First-principles data

Compound & Space group & System & Functional & Calculated lowest direct bandgap [eV] & expt. \\
\hline
(010) orthorhombic Hg2Te3Zn surface & Imm2 & 6.9 Å slab & rSCAN & 1.269 & - \\
monoclinic ordered Sb2S2.5Se0.5 & Cm & - & HSE06@PBE & 0.354 & - \\
SnSi3 & Fmm2 & (010) surface, 9.6 Å film, hydrogen-capped & DFT (PBEsol) & 0.873 & - \\
rhombohedral ordered GaTe0.5Se0.5 & R3m & sheet, number of layers: 2 & PBEsol+D3 & 0.955 & GaTe0.5Se0.5 (alloy, monoclinic, C2/m): band gap = 1.8 eV (nanostructure, photoluminescence) \\
anatase (O2Ti) & - & (110) facet, 6.7 Å slab & HSEsol & 3.683 & bulk O2Ti (anatase, I41/amd): smallest direct gap = 3.5 eV \\
In2Te5 & Cmc21 & - & PBE+D3(BJ) & 0.806 & - \\
(11-20) rhombohedral ordered Ge0.25Si0.75 surface & R3m & H-terminated 3.9 Å slab & PBE0@PBE & 3.525 & - \\
tetragonal NNbO & I4_1md & - & DFT (PBEsol) & 1.418 & NNbO (P21/c): band gap = 2.1 eV (film) \\
monoclinic In3SSe2 & Cm & - & vdW-DF2 & 0.374 & - \\
orthorhombic BN & Fmm2 & sheet, 1 layer thick & LDA (VWN) & 4.546 & BN (hexagonal (layered), P63/mmc): smallest direct gap = 6.42 eV (film, 300 K, photocurrent excitation spectroscopy) \\
(010) wurtzite-derived GeMgN2 surface & - & 6.6 Å slab & PBE0@PBE & 4.065 & GeMgN2 (Pna21): band gap = 4.28 eV (film, optical transmittance) \\
monoclinic AuCuF2O4 & C2 & sheet, 1 layer thick & PBE+D3 & 1.094 & - \\
(0001) corundum-type In2O3 surface & - & 9.8 Å slab & DFT (PBE) & 1.360 & bulk In2O3 (bixbyite, Ia-3): band gap = 2.9 eV \\
monoclinic CaCdH4O4 & P2/m & sheet, 1 layer thick & PBE+D3(BJ) & 2.891 & - \\
LiLaTiO4 & P4/nmm & - & HSE06+D3(BJ)-ATM & 4.042 & - \\
(010) orthorhombic Br2Cl3Cs3IRb3 surface & Cmm2 & 8.7 Å slab & DFT (PBEsol) & 3.960 & - \\
(110) tetragonal Pb3S2Se surface & I4/mmm & 9.0 Å slab & DFT (LDA) & 0.761 & - \\
BiSbSTe2 & R3m & - & PBE+D3(BJ) & 0.391 & - \\
InScAl2O6 & P21/c & (010) surface, 5.1 Å film & DFT (PBE) & 2.217 & - \\
(100) monoclinic ordered Mg0.6Zn0.4O surface & C2/m & 17.3 Å slab & DFT (PBEsol) & 0.239 & - \\
(10-10) hexagonal Li3N surface & P6/mmm & 12.5 Å slab & HSE06@PBE & 2.097 & - \\
(11-20) w-InN surface & - & 3.6 Å slab & DFT (PBEsol) & 1.287 & bulk InN (P63mc): band gap = 0.7 eV (photoluminescence) \\
(110) zinc-blende GaP surface & - & 5.8 Å slab & HSE06@PBE & 1.601 & bulk GaP (F-43m): smallest direct gap = 2.78 eV (E0 end point of the alloy series) \\
In3P2As & P3m1 & (11-20) surface, 6.3 Å film & DFT (PBE) & 0.847 & - \\